Formula  Symmetry  System  Method  Remark  E_f [eV/atom]  measured
β-Si3N4  -  initial space group P63/m  PET-MAD-S 1.6+D3(BJ) (machine-learned potential)  -  -1.36  formation enthalpy = -828 kJ/mol (powder, 298.15 K, fluorine combustion calorimetry)
Cs2SiSe4  C2/m  -  PET-MAD-S 1.6 (machine-learned potential)  -  -1.05  -
ordered Ba0.5Sr0.5TiO3  No. 225  -  r²SCAN  doubtful: it includes the strain energy of another functional's geometry  -3.43  -
RuCuAl  No. 216  -  rSCAN  -  0.19  -
BiVSe4  No. 187  -  PET-OMat-S (machine-learned potential)  doubtful: it includes the strain energy of another functional's geometry  -0.20  -
Mn2AlBi  No. 31  -  LAK  doubtful: it includes the strain energy of another functional's geometry  0.26  -
BaSnN3  Pm-3m  -  vdW-DF2  doubtful: it includes the strain energy of another functional's geometry  0.39  -
Y2GaSn2As  Amm2  -  PET-OMAD-S (machine-learned potential)  -  -0.69  -
Sn2BiTaO6  I4/m  -  DFT-LDA  -  -1.88  -
Li2NbOsN6  No. 148  -  MACE-MPA-0 (machine-learned potential)  -  0.21  -
MgSnO2  No. 187  -  MACE-MPA-0 (machine-learned potential)  -  -1.63  -
ordered Ge0.3125Si0.6875  No. 6  -  PET-MAD-S 1.6 (machine-learned potential)  -  0.02  -
NiCdCuAl  No. 216  -  MACE-MPA-0 (machine-learned potential)  -  0.04  -
BaVSe3  P63/mmc  spins ferromagnetic  optB88-vdW  doubtful: it includes the strain energy of another functional's geometry  -1.28  -
Ca2YInTe5  P21  -  GGA-PBE  -  -1.15  -
ordered WS1.25Se0.75  No. 6  ordering with Pm symmetry, 45% of pairs unlike  r2SCAN+rVV10  doubtful: it includes the strain energy of another functional's geometry  -0.82  -
GeSb2S4  No. 119  -  rSCAN  -  -0.15  -
CuNi2O3  C2/m  -  r²SCAN  doubtful: it includes the strain energy of another functional's geometry  -0.97  -
InGaCuO4  No. 160  -  PBE+D3(BJ)  doubtful: it includes the strain energy of another functional's geometry  -1.36  -
InVTe4  No. 11  in the ferromagnetic phase  DFT-LDA  doubtful: it includes the strain energy of another functional's geometry  -0.15  -
Mn2ZnCuIn8  P422  -  GGA-PBEsol  doubtful: it includes the strain energy of another functional's geometry  0.07  -
PtIrGe  No. 216  -  DFT-LDA  doubtful: it includes the strain energy of another functional's geometry  -0.25  -
NaNbOH3  No. 2  -  GGA-PBEsol  doubtful: it includes the strain energy of another functional's geometry  -0.69  -
TlBiGe2N4  No. 82  -  MACE-MPA-0 (machine-learned potential)  doubtful: it relaxed to a cell whose proportions differ from the given one's by over 8%  0.31  -